First-principles data

rSCAN gives ordered Zr0.5Ti0.5O2 (space group P-4m2) a volume of 10.5 Å³/atom. LDA gives ScTaO4 (scandium tantalate) (space group P-4m2) (at 2 GPa) a volume of 10.1 Å³/atom. In the lab, La5Si3 (I4/mcm) shows a volume of 28.05 Å³/atom (diffraction). r²SCAN+D3(BJ) predicts that La5Si3 (space group I4/mcm) has a volume of 27.5 Å³/atom. rev-vdW-DF2 predicts that Sn3TiS4Se4 (space group P-3m1) has a volume of 23.7 Å³/atom. Measurements on Nb (Im-3m) find a volume of 18.07 Å³/atom (diffraction). r²SCAN predicts that hexagonal close-packed niobium metal has a volume of 18.6 Å³/atom. When GaAs (F-43m) is measured, the volume is 22.59 Å³/atom (diffraction). r²SCAN predicts that 2H-gallium(III) arsenide has a volume of 22.8 Å³/atom. EAM (force field) gives Fe4Ni (space group Fmmm) a volume of 11.5 Å³/atom. PET-OMAD-S (machine-learned potential) predicts that GeSc2Te4 (space group I-4m2) has a volume of 28.0 Å³/atom. r²SCAN+rVV10 predicts that Al4B4N7As (space group Pm) has a volume of 12.2 Å³/atom. PET-OMAD-S (machine-learned potential) predicts that ordered BaZr0.5Ti0.5O3 (space group P4/mmm) (at 4 GPa) has a volume of 13.3 Å³/atom. PBEsol predicts that HfTa2C3 (space group I4/mmm) (+0.8% uniaxial strain along [100]) has a volume of 11.4 Å³/atom. vdW-DF-cx predicts that BaPbHf2O6 (space group Amm2) has a volume of 14.3 Å³/atom. PET-OMat-S (machine-learned potential) gives Sr2ZrGeS6 (space group P-3m1) (at 4.5 GPa) a volume of 21.7 Å³/atom. PET-MAD-S 1.6 (machine-learned potential) gives Ga3AlN2As2 (space group P3m1) a volume of 16.6 Å³/atom. r²SCAN predicts that ErNi4Ag (space group F-43m) (-1% biaxial strain in the (001) plane) has a volume of 13.6 Å³/atom. PBEsol gives PtAgCu2 (space group P2/m) a volume of 13.8 Å³/atom. PET-MAD-S 1.6 (machine-learned potential) predicts that CoNiGeSi (space group Pmc21) (-3% uniaxial strain along [001]) has a volume of 12.3 Å³/atom. PBEsol gives HfVN2 (space group P4/mmm) a volume of 10.1 Å³/atom. In experiments on unstrained SiC (P3m1), the volume is 10.35 Å³/atom (diffraction). EDIP (force field) predicts that 14H-silicon carbide (space group P3m1) (-0.75% biaxial strain in the (10-10) plane) has a volume of 10.3 Å³/atom. Experimentally, KCaCO3F (P-6m2) has a volume of 14.32 Å³/atom (293 K, diffraction). WC predicts that KCaCO3F (space group P-6m2) has a volume of 14.1 Å³/atom. CHGNet 0.3.0 (machine-learned potential) predicts that H2TeO3 (space group P1) (at 10 GPa) (remark: doubtful: it relaxed to a cell whose proportions differ from the given one's by over 8%) has a volume of 8.8 Å³/atom. PBEsol gives Nb3Si4C5Ge2 (space group Cm) a volume of 12.3 Å³/atom. r²SCAN gives SnWO5 (space group I4mm) a volume of 18.6 Å³/atom. GFN1-xTB (tight binding) gives NbW3Se8 (space group Imm2) (-3% uniaxial strain along [001]) a volume of 18.1 Å³/atom. PET-OMat-S (machine-learned potential) gives RePtS2Te2 (space group Imm2) (+2% biaxial strain in the (100) plane) a volume of 25.1 Å³/atom. GFN1-xTB (tight binding) gives Sn3Ge (space group P-4m2) (-0.8% biaxial strain in the (001) plane) a volume of 30.9 Å³/atom. r²SCAN predicts that NaBiSn2O6 (space group P4mm) has a volume of 13.5 Å³/atom. When GeBr4 (P21/c) at ambient pressure is measured, the volume is 34.68 Å³/atom (93 K, diffraction). MACE-MPA-0+D3(BJ) (machine-learned potential) predicts that beta-germanium(IV) bromide (at 3 GPa) has a volume of 29.4 Å³/atom. LDA gives Li2BiNbO6 (space group R3) a volume of 10.9 Å³/atom. PET-OMat-S (machine-learned potential) predicts that CuInC2O6 (space group R-3) (at 3 GPa) has a volume of 10.5 Å³/atom. r²SCAN predicts that VWO5 (space group Pmn21) (-2.4% biaxial strain in the (001) plane) has a volume of 12.5 Å³/atom. PBE+U predicts that Ag4FeNi3O8 (space group C2/m) has a volume of 12.2 Å³/atom.